PBEsol run on ordered Ga₀.₅Al₁.₅O₃ (space group R3), Zn on the Ga site, 1-in-4 replacement finished: a-axis lattice constant = 4.839 Å, unit-cell edge length c = 13.14 Å, mean dopant-site bond length (CN = 6) = 2.062 Å, volumetric strain based on volume per atom = 0.419 %
PBE run on rock-salt scandium antimonide (space group Fm3̄m) finished: a-axis lattice constant = 5.877 Å, ρ = 5.455 g/cm^3, nearest-neighbor distance averaged over all atoms = 2.939 Å, separation of the closest pair of atoms = 2.939 Å [measured: a = 5.852 Å (diffraction)]
PBEsol run on LiAuCuIn (space group F4̄3m) finished: a-axis lattice constant = 6.238 Å
r²SCAN run on chalcopyrite BeSiAs₂ finished: a-axis lattice constant = 5.343 Å, unit-cell edge length c = 10.64 Å
PBE run on Mg₂PdAg (space group P4/mmm), Li on the Ag site, 1-in-8 replacement finished: a-axis lattice constant = 3.237 Å, unit-cell edge length c = 6.652 Å, mean dopant-site bond length (CN = 14) = 3.056 Å, volumetric strain based on volume per atom = 0.146 %
PBE run on Ga₂NAs (space group P3m1) finished: a-axis lattice constant = 3.653 Å, unit-cell edge length c = 12.03 Å
r²SCAN run on Mg₂HgZnO₄ (space group P4/mmm) finished: a-axis lattice constant = 4.480 Å, unit-cell edge length c = 4.466 Å
PBE run on InAl₂N₃ (space group P3m1), Sn on the In site, 11.1% Sn doping finished: a-axis lattice constant = 3.255 Å, unit-cell edge length c = 8.101 Å, mean dopant-site bond length (CN = 4) = 2.079 Å, volumetric strain based on volume per atom = 0.287 %
PBE run on indium (In) (space group R3̄m) finished: a-axis lattice constant = 3.549 Å, unit-cell edge length c = 7.619 Å, ρ = 6.883 g/cm^3, nearest-neighbor distance averaged over all atoms = 3.263 Å, separation of the closest pair of atoms = 3.263 Å [measured: In (face-centred tetragonal, I4/mmm): density 7.3 g/cm³ (293.2 K)]
PBE+D3(BJ) run on ordered SnS₁.₄Se₀.₆ (space group P3m1) finished: a-axis lattice constant = 3.720 Å, unit-cell edge length c = 29.32 Å
PBEsol run on HfNb₃O₈ (space group Pmmm) finished: a-axis lattice constant = 3.004 Å, lattice constant b = 6.852 Å, unit-cell edge length c = 6.922 Å, ρ = 6.822 g/cm^3, nearest-neighbor distance averaged over all atoms = 2.026 Å, average distance from Nb to its 6 nearest neighbors = 2.050 Å
LDA run on silver (Ag) (space group Fm3̄m), substitutional Pt atom, 1-in-27 replacement finished: a-axis lattice constant = 3.997 Å, mean dopant-site bond length (CN = 12) = 2.818 Å, volumetric strain based on volume per atom = -0.439 %